DFT (LDA) run on tetragonal Pd6AuAg in P4/mmm (remark: doubtful) finished: density of states within about 0.2 eV of the Fermi level = 1.082 states/eV per atom
PET-OMat-S (machine-learned potential) run on orthorhombic Co3Pd4Ni in Pmm2, uniaxially strained by +0.5% along [010] finished: energy relative to the unstrained cell = 0.228 meV/atom, uniaxial stress, positive in tension = 1.082 GPa
DFT-PBEsol run on YbCoIn5 in P4/mmm finished: lattice constant a = 4.498 Å, lattice constant c = 7.391 Å, density = 8.950 g/cm³, mean distance to the nearest neighbour = 2.818 Å; vs experiment: a = 4.559, c = 7.433 Å (diffraction)
MACE-MPA-0 (machine-learned potential) run on Au5Ge in R32 finished: lowest optical phonon at the zone centre (negative if imaginary) = 13.05 cm⁻¹